First-principles data

We ran TASK on a sheet of InSiTe$_{3}$ (in-plane ε$_{xx}$ = ε$_{yy}$ = -3%) and found that its ionization energy is 5.19 eV. In experiments on unstrained Si (phase not stated), the electron mass is 0.19 m_e (lowest value of the anisotropic mass). We ran HISS on hexagonal diamond Si (space group P6$_{3}$/mmc) ([0001], [1$\bar{1}$00] shear strain component = +2.25%) (remark: doubtful) and found that its electron effective mass is 0.26 m0. When orthorhombic TaAlGe (space group Cmcm) is calculated with MS2, the density of states within about 0.2 eV of the Fermi energy is 0.271 states/eV per atom. We ran PBEsol on rhombohedral Li$_{4}$SrAs$_{2}$ (space group R$\bar{3}$m) and found that its electron effective mass is 0.38 m0. When monoclinic Li$_{2}$Sn$_{3}$SiTe$_{6}$ (space group C2/m) is calculated with PET-OMAD-S (machine-learned potential), the enthalpy of formation is -0.37 eV atom⁻¹. When tetragonal LaScRh$_{2}$Te$_{2}$ (space group P$\bar{4}$m2) is calculated with GW (G0W0 from HSE06), the theoretical band-gap energy is 0.88 eV. We ran PET-OMat-S (machine-learned potential) on tetragonal YTa$_{4}$Mn$_{5}$ (space group P4/mmm) and found that its enthalpy of formation is -0.13 eV atom⁻¹. When monoclinic Ag$_{3}$Cd$_{2}$PO$_{6}$ (space group C2/m) is calculated with PBEsol (remark: doubtful), the reciprocal of the direction-averaged inverse hole effective mass is 1.475 m0. When tetragonal CoNiAgAl$_{3}$ (space group I4/mmm) (I4/mmm ordering, 100% unlike pairs) is calculated with SCAN (remark: doubtful: it includes the strain energy of another functional's geometry), the enthalpy of formation is -0.50 eV atom⁻¹. In the lab, NbN (hexagonal epsilon-NbN, P63/mmc) shows a shear modulus of 200.5 GPa (ceramic, 300 K, ultrasonic interferometry). In the lab, NbN (ε, hexagonal, P63/mmc) shows a Young's modulus of 480 GPa. We ran PBEsol on tetragonal NbN (space group I4$_{1}$md) and found that its modulus of rigidity (Hill average) is 250.0 GPa, its isotropic Young's modulus in the Voigt–Reuss–Hill (VRH) scheme is 602.1 GPa, its stiffness matrix element C11 is 733.2 GPa, its stiffness matrix element C12 is 158.4 GPa and its stiffness matrix element C13 is 154.6 GPa. We ran r²SCAN+rVV10 on tetragonal K$_{2}$SrTa$_{2}$O$_{7}$ (space group I4/mmm) and found that its reciprocal of the direction-averaged inverse hole effective mass is 1.939 m0. We ran PBEsol on trigonal CsLiZrF$_{6}$ (space group P312) (-3% biaxial strain parallel to (0001)) and found that its reciprocal of the direction-averaged inverse hole effective mass is 2.091 m0, its strain energy E$_{s}$ is 5.368 meV per atom and its mean in-plane stress σ$_{∥}$ (positive = tensile) is -1.586 GPa. When trigonal Sn$_{2}$PtS$_{3}$Se$_{3}$ (space group P3m1) (+1% [1$\bar{1}$00] uniaxial strain) is calculated with TPSSh, the theoretical band-gap energy is 0.83 eV. We ran PET-OMat-S (machine-learned potential) on tetragonal V$_{2}$RuNi$_{3}$ (space group P4/mmm) and found that its lowest q = 0 optical phonon frequency ν$_{opt}$ (minus sign if imaginary) is 97.95 cm⁻¹. We ran r²SCAN+rVV10 on Ni2Cu2Al3 (space group I4mm) (remark: doubtful: it includes the strain energy of another functional's geometry) and found that its enthalpy of formation is -0.42 eV atom⁻¹. When trigonal Hf$_{6}$PtSn (space group P3) is calculated with r2SCAN, the D$_{calc}$ is 14.07 g/cm³, the avg. NN distance r$_{NN}$ is 2.793 Å, the unit-cell edge length a is 7.739 Å and the lattice parameter c is 9.449 Å.